Within DFT (PBE), Li2AuBi (F-43m) (at 7.5 GPa) is found to have a volume per atom of 17.6 A^3/atom. As measured, Li2AuBi (F-43m) at ambient pressure has a volume of 18.38 Å³/atom (diffraction).
Within DFT (PBEsol), GeHfCSn (P3m1, No. 156) is found to have a volume per atom of 20.1 A^3/atom.
Within MACE-MPA-0 (machine-learned potential), MnTiSr2O6 (Fm-3m, No. 225) (+2.4% biaxial strain in the (001) plane) is found to have a volume per atom of 12.2 A^3/atom.
Co (Fm-3m, No. 225) was studied in DFT (PBE), where its volume per atom equals 11.0 A^3/atom. In the lab, Co (Fm-3m) shows a volume of 11.13 Å³/atom (291 K, diffraction).
Within r2SCAN+rVV10, SnPBr (P3m1, No. 156) (at 0.5 GPa) is found to have a volume per atom of 26.4 A^3/atom.
SnPbO2Se (I4mm, No. 107) was studied in SevenNet-l3i5 (machine-learned potential) (remark: doubtful: it relaxed to a cell whose proportions differ from the given one's by over 8%), where its volume per atom equals 18.6 A^3/atom.
Zr3SiO8 (Immm, No. 71) was studied in r2SCAN meta-GGA, where its volume per atom equals 11.5 A^3/atom.
Li2SnF6 (P-31m) was studied in PW91, where its volume per atom equals 11.5 A^3/atom.
GeSi7 (P3m1, No. 156) was studied in r2SCAN+rVV10, where its volume per atom equals 20.3 A^3/atom.
Within SevenNet-0 (machine-learned potential), Al2In2NAs3 (Pm, No. 6) is found to have a volume per atom of 21.6 A^3/atom.
Y3LaO6 (Pm, No. 6) was studied in MACE-MPA-0 (machine-learned potential), where its volume per atom equals 14.6 A^3/atom.
Within DFT (PBEsol), SiGe3 (P-4m2, No. 115) (+2.4% biaxial strain in the (001) plane) is found to have a volume per atom of 22.8 A^3/atom.
Hf2TiMoN4 (P4mm) (at 6 GPa) was studied in PET-OMAD-S (machine-learned potential), where its volume per atom equals 10.4 A^3/atom.
Within DFT (PBEsol), hexagonal Li3P is found to have a volume per atom of 14.6 A^3/atom. Experiment gives Li3P (P63/mmc) a volume of 14.63 Å³/atom (167 K, diffraction).
Within MACE-MPA-0+D3(BJ) (machine-learned potential), 3R-MoSSe (R3m, No. 160) (+2% uniaxial strain along [11-20]) is found to have a volume per atom of 18.9 A^3/atom.
BiNaSTe (Pmm2, No. 25) was studied in PET-OMAD-S (machine-learned potential), where its volume per atom equals 26.9 A^3/atom.
LiLaVO4 (P4/nmm) (spins ferromagnetic) was studied in DFT (PBE), where its volume per atom equals 12.0 A^3/atom.
Gd2SeP (R-3m, No. 166) was studied in DFT (PBEsol), where its volume per atom equals 23.3 A^3/atom.
Within r2SCAN meta-GGA, YScLi2S4 (C2/m, No. 12) is found to have a volume per atom of 19.1 A^3/atom.
ZnMgO2 (Cm, No. 8) (-0.75% uniaxial strain along [100]) was studied in DFT-LDA, where its volume per atom equals 11.6 A^3/atom.
Al2NP (P3m1, No. 156) (-1.2% uniaxial strain along [1-100]) was studied in PET-OMAD-S (machine-learned potential), where its volume per atom equals 14.9 A^3/atom.
Within RPBE, GaLiAsCl (I212121, No. 24) (at 6 GPa) is found to have a volume per atom of 20.9 A^3/atom.
RuSnAs2 (R3m, No. 160) (at 1 GPa) was studied in DFT (PBE), where its volume per atom equals 24.4 A^3/atom.
Within MACE-MPA-0 (machine-learned potential), LiAgSe (P4/nmm) is found to have a volume per atom of 18.5 A^3/atom.
Within PET-MAD-S 1.6 (machine-learned potential), ZrHf2CN2 (I4/mmm, No. 139) (-1.6% biaxial strain in the (001) plane) is found to have a volume per atom of 11.8 A^3/atom.
PtPdHf2GeSi (Pmm2, No. 25) was studied in DFT (PBE), where its volume per atom equals 19.1 A^3/atom.
ZrTi3Si4 (Pmmm, No. 47) (+0.8% biaxial strain in the (010) plane) was studied in PET-OMat-S (machine-learned potential), where its volume per atom equals 15.6 A^3/atom.
TaTiC2 (C2/m, No. 12) (+1.5% uniaxial strain along [001]) was studied in PET-OMAD-S (machine-learned potential), where its volume per atom equals 10.5 A^3/atom.
Within PET-MAD-S 1.6 (machine-learned potential), WMo7 (P2/m) (+2.4% biaxial strain in the (100) plane) is found to have a volume per atom of 16.3 A^3/atom.
Within DFT (PBE), CuHf (P-6m2, No. 187) is found to have a volume per atom of 17.7 A^3/atom.
ZrMgS3 (P1, No. 1) was studied in r2SCAN meta-GGA, where its volume per atom equals 21.9 A^3/atom.
GeBi2Te4 (R-3m, No. 166) was studied in DFT-LDA, where its volume per atom equals 31.0 A^3/atom. Experiment gives it a volume of 29.61 Å³/atom (diffraction).